1. Sr$_{2}$Mn$_{2}$O$_{4}$Se (Pnma): r²SCAN modulus of elasticity in shear 32.8 GPa, Young's modulus 86.0 GPa, ν 0.31, density 4.64 g/cm^3, incompressibility K 75.5 GPa, A$_{U}$ 0.61
2. Sr3CrSbO7 (I4mm): r²SCAN+U modulus of elasticity in shear 81.7 GPa, Young's modulus 203 GPa, ν 0.24, density 5.65 g/cm^3, incompressibility K 131 GPa, A$_{U}$ 0.21
3. Ba$_{2}$Pd$_{6}$SbAs (R$\bar{3}$m): r²SCAN modulus of elasticity in shear 22.5 GPa, Young's modulus 62.0 GPa, ν 0.38, density 8.02 g/cm^3, incompressibility K 85.2 GPa, A$_{U}$ 1.2
4. SrMn2As2 (I4/mmm): r²SCAN modulus of elasticity in shear 22.1 GPa, Young's modulus 58.0 GPa, ν 0.31, density 5.28 g/cm^3, incompressibility K 50.8 GPa, A$_{U}$ 2.2
5. cubic gallium nitride: r²SCAN modulus of elasticity in shear 113 GPa, Young's modulus 284 GPa, ν 0.26, density 6.11 g/cm^3, incompressibility K 197 GPa, A$_{U}$ 1.0; vs lab value: density 6.095 g/cm³ (zincblende); GaN (F-43m): Young's modulus 293 GPa (film, Berkovich nanoindentation); GaN (P63mc): shear modulus 120 GPa (isotropic average), Poisson's ratio 0.23 (biaxial strain, survey of literature data, x-ray lattice strain); GaN (wurtzite, P63mc): bulk modulus 195 GPa
6. AgSF (P$\bar{1}$): r²SCAN modulus of elasticity in shear 9.6 GPa, Young's modulus 27.1 GPa, ν 0.41, density 5.15 g/cm^3, incompressibility K 30.6 GPa, A$_{U}$ 13
7. Ba$_{2}$NiRhBi$_{4}$ (Amm2): r²SCAN+rVV10 modulus of elasticity in shear 24.8 GPa, Young's modulus 64.9 GPa, ν 0.31, density 9.11 g/cm^3, incompressibility K 56.9 GPa, A$_{U}$ 0.05
8. YNiPt (Imma): r²SCAN modulus of elasticity in shear 66.6 GPa, Young's modulus 175 GPa, ν 0.31, density 11.3 g/cm^3, incompressibility K 155 GPa, A$_{U}$ 0.25
9. BaCuCrF7 (Cc): r²SCAN+U modulus of elasticity in shear 28.5 GPa, Young's modulus 75.2 GPa, ν 0.32, density 4.93 g/cm^3, incompressibility K 68.0 GPa, A$_{U}$ 0.84
10. Sr$_{3}$LaSi$_{8}$ (P$\bar{4}$m2): r²SCAN modulus of elasticity in shear 45.5 GPa, Young's modulus 110 GPa, ν 0.21, density 3.84 g/cm^3, incompressibility K 63.0 GPa, A$_{U}$ 0.30
11. Ca$_{4}$SiP$_{4}$ (P4$_{2}$/nmc): r²SCAN modulus of elasticity in shear 37.1 GPa, Young's modulus 92.3 GPa, ν 0.24, density 2.49 g/cm^3, incompressibility K 59.5 GPa, A$_{U}$ 0.12
12. SmCuPb (P6$_{3}$/mmc): r²SCAN modulus of elasticity in shear 43.9 GPa, Young's modulus 110 GPa, ν 0.25, density 9.89 g/cm^3, incompressibility K 69.1 GPa, A$_{U}$ 0.40
13. Ca$_{4}$AlSn$_{3}$ (I4/mcm): r²SCAN modulus of elasticity in shear 23.6 GPa, Young's modulus 59.5 GPa, ν 0.26, density 4.07 g/cm^3, incompressibility K 41.6 GPa, A$_{U}$ 0.49
14. Sc$_{4}$CuZnAl$_{2}$ (R$\bar{3}$m): r²SCAN modulus of elasticity in shear 50.8 GPa, Young's modulus 127 GPa, ν 0.25, density 4.02 g/cm^3, incompressibility K 84.3 GPa, A$_{U}$ 1.6
15. SrCu$_{3}$Zn (Imma): r²SCAN modulus of elasticity in shear 25.1 GPa, Young's modulus 66.7 GPa, ν 0.33, density 6.05 g/cm^3, incompressibility K 64.6 GPa, A$_{U}$ 0.62
16. Eu$_{5}$Ru$_{2}$O$_{12}$ (C2/m): r²SCAN modulus of elasticity in shear 61.0 GPa, Young's modulus 160 GPa, ν 0.32, density 7.30 g/cm^3, incompressibility K 145 GPa, A$_{U}$ 0.22
17. LaPd$_{2}$Al$_{8}$ (C2/m): r²SCAN modulus of elasticity in shear 61.0 GPa, Young's modulus 152 GPa, ν 0.25, density 4.79 g/cm^3, incompressibility K 102 GPa, A$_{U}$ 0.45
18. Nb$_{6}$PtAg (Pm$\bar{3}$): r²SCAN modulus of elasticity in shear 78.3 GPa, Young's modulus 207 GPa, ν 0.32, density 10.2 g/cm^3, incompressibility K 195 GPa, A$_{U}$ 0.82
19. Cu$_{4}$Zn$_{3}$ (Immm): r²SCAN modulus of elasticity in shear 40.4 GPa, Young's modulus 110 GPa, ν 0.37, density 8.69 g/cm^3, incompressibility K 138 GPa, A$_{U}$ 7.2
20. CaY$_{4}$Rh$_{5}$ (P4/mmm): r²SCAN modulus of elasticity in shear 37.7 GPa, Young's modulus 101 GPa, ν 0.34, density 7.59 g/cm^3, incompressibility K 103 GPa, A$_{U}$ 0.02
21. C14H10Li2O6 (P21/c): r²SCAN+rVV10 modulus of elasticity in shear 8.4 GPa, Young's modulus 22.6 GPa, ν 0.34, density 1.61 g/cm^3, incompressibility K 20.8 GPa, A$_{U}$ 6.6
22. TbIrSi (Pnma): r²SCAN modulus of elasticity in shear 73.7 GPa, Young's modulus 190 GPa, ν 0.29, density 11.7 g/cm^3, incompressibility K 150 GPa, A$_{U}$ 1.0
23. LaCuF$_{6}$ (R$\bar{3}$): r²SCAN modulus of elasticity in shear 14.0 GPa, Young's modulus 34.6 GPa, ν 0.24, density 4.55 g/cm^3, incompressibility K 20.4 GPa, A$_{U}$ 17
24. SrTiIrO$_{6}$ (P312): r²SCAN modulus of elasticity in shear 43.6 GPa, Young's modulus 115 GPa, ν 0.32, density 5.68 g/cm^3, incompressibility K 96.1 GPa, A$_{U}$ 1.1
25. La5Cu2Au3Al15 (I4mm): r²SCAN modulus of elasticity in shear 55.3 GPa, Young's modulus 137 GPa, ν 0.24, density 5.93 g/cm^3, incompressibility K 89.1 GPa, A$_{U}$ 0.24
26. BaScGe (P4/nmm): r²SCAN modulus of elasticity in shear 18.3 GPa, Young's modulus 47.2 GPa, ν 0.29, density 4.75 g/cm^3, incompressibility K 38.0 GPa, A$_{U}$ 1.4
27. WNiIr (Imm2): r²SCAN modulus of elasticity in shear 137 GPa, Young's modulus 360 GPa, ν 0.31, density 17.8 g/cm^3, incompressibility K 320 GPa, A$_{U}$ 1.2
28. BaCaGa$_{4}$O$_{8}$ (P$\bar{3}$1m): r²SCAN modulus of elasticity in shear 49.0 GPa, Young's modulus 128 GPa, ν 0.31, density 5.07 g/cm^3, incompressibility K 108 GPa, A$_{U}$ 0.18
29. Fe$_{3}$O$_{2}$(BO$_{3}$) ludwigite (Pbam): r²SCAN+U modulus of elasticity in shear 62.5 GPa, Young's modulus 167 GPa, ν 0.34, density 4.76 g/cm^3, incompressibility K 170 GPa, A$_{U}$ 0.95; vs lab value: density 4.7 g/cm³ (paigeite)
30. C$_{6}$H$_{4}$BrCu$_{2}$N$_{5}$ (Cc): r²SCAN+rVV10 modulus of elasticity in shear 18.2 GPa, Young's modulus 46.6 GPa, ν 0.28, density 2.91 g/cm^3, incompressibility K 22.3 GPa, A$_{U}$ 7.1
31. LaNi$_{3}$Pt$_{2}$ (Cmmm): r²SCAN modulus of elasticity in shear 73.1 GPa, Young's modulus 192 GPa, ν 0.31, density 12.3 g/cm^3, incompressibility K 168 GPa, A$_{U}$ 0.10
32. InAlO$_{3}$ (P6$_{3}$/mmc): r²SCAN modulus of elasticity in shear 98.8 GPa, Young's modulus 256 GPa, ν 0.29, density 5.80 g/cm^3, incompressibility K 208 GPa, A$_{U}$ 0.22